Calculated properties

Al3CoO6 [No. 146] was studied in DFT-HSE06, where its calculated direct gap Eg^dir equals 4.82 eV.

Within r2SCAN+rVV10, NaAuS2H2 [No. 2] is found to have a calculated direct gap Eg^dir of 3.19 eV.

TaNa5O5 [No. 15] was studied in DFT-HSE06, where its calculated direct gap Eg^dir equals 4.11 eV and its calculated band-gap energy (incl. SOC) equals 4.12 eV.

Within DFT-HSE06, ZrRb2O3 [No. 63] is found to have a calculated direct gap Eg^dir of 5.24 eV.

Within DFT-HSE06, ilmenite-type PbCaO3 [No. 148] is found to have a calculated direct gap Eg^dir of 3.18 eV, a theoretical density of 6.83 g/cm^3 and a ΔE vs. competing phases of -20 meV per atom.

HfHgF6 [No. 148] was studied in DFT-HSE06, where its calculated direct gap Eg^dir equals 6.25 eV.

Within DFT-HSE06, Ba2ZnTeO6 [R-3m] is found to have a calculated direct gap Eg^dir of 3.89 eV and a calculated band-gap energy (incl. SOC) of 3.85 eV. In experiments on it, the band gap is 3.52 eV (12-layer polytype, powder, UV-visible absorption).

Rb2InBrCl2 [P4/nmm] was studied in DFT-HSE06, where its calculated direct gap Eg^dir equals 2.55 eV.

Lu3NaRb2F12 [No. 11] was studied in DFT-r2SCAN, where its calculated direct gap Eg^dir equals 5.94 eV.

Within DFT-HSE06, VRbNF3 [No. 99] is found to have a calculated direct gap Eg^dir of 3.25 eV.

Within DFT-HSE06, CaBaTe2 [No. 166] is found to have a calculated direct gap Eg^dir of 2.94 eV.

Within HSE06+D3, CdHg2Cl4 [No. 12] is found to have a calculated direct gap Eg^dir of 3.83 eV, a theoretical density of 6.05 g/cm^3 and a ΔE vs. competing phases of 23 meV per atom.